Simulation summary

PBE run on PdCuSi₂Ge₂ in R3m finished: cell parameter a = 4.226 Å, unit cell dimension c = 19.71 Å
PBE run on Ag in Fm-3m finished: Voigt-Reuss-Hill Poisson ratio ν_VRH = 0.361, vL (polycrystal) = 3.582 km s⁻¹, isotropic aggregate VS = 1.670 km s⁻¹, θD from the mean sound velocity = 214.5 K [measured: Poisson's ratio 0.369, longitudinal speed of sound 3650 m/s (298 K), transverse speed of sound 1590 m/s (from measured elastic properties), Debye temperature 220 K (approximate value)]
PBEsol run on ordered Al₀.₅Ga₀.₅Sb in Cm finished: density = 4.882 g/cm^3, average nearest-neighbor distance ⟨dNN⟩ = 2.652 Å, cell parameter a = 14.26 Å, lattice parameter b = 8.657 Å, unit cell dimension c = 10.35 Å, angle β between the conventional lattice vectors a and c = 133.5 deg
RPBE run on zinc blende AlN, (110) facet, d_slab = 4.7 Å finished: valence band maximum below the vacuum level = 5.1 eV [measured: AlN (P63mc): ionisation energy 9.5 eV (air-exposed epitaxial film, unchanged after sputter and anneal, synchrotron ARUPS)]
HSE03 run on zirconium oxide (ZrO₂) in P4₂/nmc, neutral Li interstitial, 24-atom simulation cell (remark: doubtful) finished: total spin moment ms of the cell = 1 μ_B
GLLB-SC run on WMoS₂Te₂ in Cm, atomically thin sheet, 1 ML finished: reciprocal of the direction-averaged inverse hole effective mass = 0.526 m₀
LDA run on strontium silver copper silicide (SrAgCuSi) in R3m, (11-20) facet, d_slab = 4.2 Å finished: workfunction = 3.8 eV
PBEsol run on Co-Al compound CoAl in R-3m, (11-20) facet, d_slab = 9.4 Å finished: density of states N(E) averaged over approximately EF ± 0.2 eV = 0.983 states/eV per atom, spin polarization near the Fermi level = -40.23 %, highest spin moment of any atom = 1.067 μ_B
PBE+D3 run on wurtzite ZnO in P63mc, (10-10) surface, 11.4 Å film finished: E_vac − E_CBM = 4.9 eV [measured: electron affinity 4.6 eV ((10-10) face)]
LAK run on sellaite (MgF₂), In dopant on a Mg site, sublattice concentration 1/8 finished: total spin moment ms of the cell = 1 μ_B, highest spin moment of any atom = 0.459 μ_B
PBE+D3 run on SiC₂O₆ in C222 (remark: doubtful) finished: CBM effective mass = 0.62 m₀
PBE run on lithium silicide (Li₂Si) in R-3m, neutral Li interstitial, supercell size: 24 atoms, chemical potential limit: Si-rich finished: E_form = -0.4 eV
HSE06 run on zinc blende GaAs in F-43m, Fe dopant on a Ga site, sublattice concentration 1/16 finished: calculated largest energy gap near the Fermi level = 0.977 eV, calculated energy separation between the highest filled and lowest empty states = 0.977 eV, highest spin moment of any atom = 3.663 μ_B [measured: undoped GaAs (sphalerite, F-43m): band gap 1.43 eV (at Γ)]
PBEsol run on Co-Cu compound CoCu in P2/m finished: net magnetization = 0.8 μB per atom
RPBE run on Ti₄Ni₄SiGe₃ in Pm finished: density of states N(E) averaged over approximately EF ± 0.4 eV = 0.568 states/eV per atom
optB86b-vdW run on NaCl-type ScS, (110) facet, d_slab = 3.6 Å (remark: doubtful: it includes the strain energy of another functional's geometry) finished: surface energy per unit area = 1.3 J m⁻²
PET-OMAD-S (machine-learned potential) run on Nb₃CN₂ in P-6m2, neutral N-on-C antisite defect, pure-element reservoirs, 24-atom supercell finished: E_form = -2.2 eV
PBEsol run on alpha-quartz SiO₂ in P3₂21, (0001) facet, d_slab = 5.5 Å finished: calculated electronic band gap = 3.5 eV [measured: bulk SiO2 (quartz, P3121): band gap 9.0 eV (approximate)]
PET-OMat-S (machine-learned potential) run on RuGeS in Pmn2₁, (100) facet, d_slab = 5.9 Å finished: surface energy per unit area = 1.2 J m⁻²
PBEsol run on potassium tantalum niobium oxide (K₂TaNbO₆) in P4/mmm, Cl dopant on an O site (next to 2 Ta), Cl doping level: 8.33% (remark: doubtful) finished: total spin moment ms of the cell = 0.186 μ_B, highest spin moment of any atom = 0.026 μ_B
PBE+D3 run on gallium aluminum nitride (GaAl₂N₃) in Cm, neutral N vacancy (site 3 of 6), 36-atom simulation cell (remark: doubtful: the moment doesn't fit the electron count, so bands are partly filled on this k-mesh) finished: total spin moment ms of the cell = 0.778 μ_B, highest spin moment of any atom = 0.271 μ_B
r2SCAN run on TiGeSi in Fdd2 finished: enthalpy of formation = -0.4 eV atom⁻¹
LDA run on niobium selenide (NbSe₂), neutral Se vacancy in a sheet, supercell size: 36 atoms, chemical potential limit: Se-rich finished: E_form = 2.0 eV
GLLB-SC run on BiAsS₂I₂ in Pmc2₁ finished: reciprocal of the direction-averaged inverse hole effective mass = 0.713 m₀